Within DFT-r2SCAN, Si_Sb in Rh2BaSb [R-3m] (1 of 8 replaced) is found to have a lattice parameter a of 4.476 Å, a c-axis lattice parameter of 16.86 Å, a mean dopant–neighbour distance over the 6 closest atoms of 2.519 Å and a change in cell volume per atom of -1.404 %.

Hf8Ti8Al31Ga [R3m] was studied in DFT-r2SCAN, where its lattice parameter a equals 10.38 Å and its c-axis lattice parameter equals 25.40 Å.

Within DFT-r2SCAN, Ti substituting for Zr (8-fold site) in Zr3GeO8 [I-42m] (1 in 12) is found to have a lattice parameter a of 5.003 Å, a c-axis lattice parameter of 10.40 Å, a mean dopant–neighbour distance over the 8 closest atoms of 2.133 Å and a change in cell volume per atom of -1.356 %.

Ag2Nb3 [Fmmm] was studied in DFT-r2SCAN, where its lattice parameter a equals 4.767 Å, its lattice parameter b equals 4.770 Å, its c-axis lattice parameter equals 15.56 Å, its crystal density equals 9.282 g/cm³, its average nearest-neighbor distance equals 2.811 Å and its average distance between Ag and its 14 nearest neighbours equals 3.042 Å.

Zn2BeSTe2 [P63mc] was studied in DFT-r2SCAN, where its lattice parameter a equals 4.046 Å and its c-axis lattice parameter equals 19.93 Å.

N_O (next to 4 Eu) in Sn2Eu2O7 pyrochlore (1 of 28 replaced) was studied in DFT-PBEsol, where its lattice parameter a equals 10.49 Å, its mean dopant–neighbour distance over the 4 closest atoms equals 2.271 Å and its change in cell volume per atom equals 0.004 %.

Cd3S2Se [Fdd2] was studied in DFT-r2SCAN, where its lattice parameter a equals 8.432 Å, its lattice parameter b equals 25.30 Å and its c-axis lattice parameter equals 11.92 Å.

Rh_Co (site 1 of 2) in Al16Co7Ti6 [Fm-3m] (1 of 7 replaced) was studied in DFT-PBEsol, where its lattice parameter a equals 11.72 Å, its mean dopant–neighbour distance over the 8 closest atoms equals 2.466 Å and its change in cell volume per atom equals 1.526 %.

orthorhombic perovskite MnLaO3 was studied in DFT-r2SCAN, where its lattice parameter a equals 5.512 Å, its lattice parameter b equals 7.888 Å and its c-axis lattice parameter equals 5.527 Å. In the lab, it shows a = 5.538, b = 5.748, c = 7.695 Å (orthorhombic perovskite, O' phase, 300 K, Pbnm setting, diffraction characterization, on the paper's own axes).

YScAgIn [F-43m] was studied in DFT-r2SCAN, where its lattice parameter a equals 7.205 Å.

Sn_Ge (next to 5 Ge, 2 Nb and 3 Ti) in Nb2TiGe6 [C222] (1 of 24 replaced) was studied in DFT-r2SCAN, where its lattice parameter a equals 4.970 Å, its lattice parameter b equals 8.637 Å, its c-axis lattice parameter equals 6.803 Å, its mean dopant–neighbour distance over the 10 closest atoms equals 2.854 Å and its change in cell volume per atom equals 1.258 %.

Within DFT-PBEsol, Pt9Fe2Cr [P4/mmm] is found to have a lattice parameter a of 3.860 Å, a c-axis lattice parameter of 11.59 Å, a crystal density of 18.45 g/cm³, an average nearest-neighbor distance of 2.728 Å and an average distance between Cr and its 12 nearest neighbours of 2.732 Å.